[DFT (LDA)] rock-salt CsF (Fm-3m): calculated band gap = 5.4 eV; vs lab value: band gap 9.9 eV (rocksalt)
[PBEsol0] cubic BaF2 (Fm-3m), +1.6% uniaxial strain along [111]: calculated band gap = 9.2 eV; vs lab value: unstrained BaF2 (Fm-3m): band gap 10.6 eV (probably a direct gap, at 298 K, by two-photon absorption)
[B3LYP] half-Heusler ZrCoBi: calculated band gap = 1.9 eV
[AM05] RuNiGe2 (P21), -3% biaxial strain in the (010) plane: calculated band gap = 0.0 eV
[PBE+D3(BJ)] BiSbS3 (C2) (remark: doubtful: it relaxed to a cell whose proportions differ from the given one's by over 8%): calculated band gap = 0.8 eV
[HSE06@PBE] zirconium germanate (I41/a), +0.75% uniaxial strain parallel to [001]: calculated band gap = 6.0 eV
[HSE06@PBE] Cd4HgTe5 (Imm2), +1% uniaxial strain parallel to [100]: calculated band gap = 1.0 eV; vs lab value: unstrained Cd4HgTe5 (alloy, F-43m): band gap 1.05 eV (300 K, optical transmission)
[DFT-PBEsol] NaZnAs (P4/nmm), biaxially strained by +2.25% in the (001) plane, cell otherwise fixed: calculated band gap = 0.3 eV
[revPBE] TaWTe4, sheet, biaxially strained in plane by +1%: calculated band gap = 0.0 eV
[DFT-PBEsol] LaAl2Ge2 (P-3m1), +1.5% (0001) biaxial strain: calculated band gap = 0.0 eV; vs lab value: unstrained LaAl2Ge2 (P-3m1): band gap 0 eV (a metal, no gap)
[HSE06@PBE] bismuth telluride (R-3m), +0.8% (0001) biaxial strain: calculated band gap = 0.5 eV; vs lab value: unstrained Bi2Te3 (rhombohedral tetradymite, R-3m): band gap 0.17 eV
[DFT (LDA)] Ru2CoNiAl4 (Cmmm), -3% biaxial strain in the (001) plane, other dimensions held: calculated band gap = 0.0 eV
[HSE06@PBE] As2S3, sheet, on the lattice of As2Se3: calculated band gap = 1.3 eV
[HSE06@PBE] SnGeO4 (Cmmm), -1.2% uniaxial strain along [010]: calculated band gap = 2.9 eV
[DFT-PBEsol] WZ gallium arsenide, +3.6% uniaxial strain parallel to [0001] (remark: doubtful: the gap is so narrow that the bands may be crossed or inverted): calculated band gap = 0.1 eV; vs lab value: unstrained GaAs (zincblende, F-43m): band gap 1.43 eV
[HSE06@PBE] lutetium niobate (P21): calculated band gap = 4.9 eV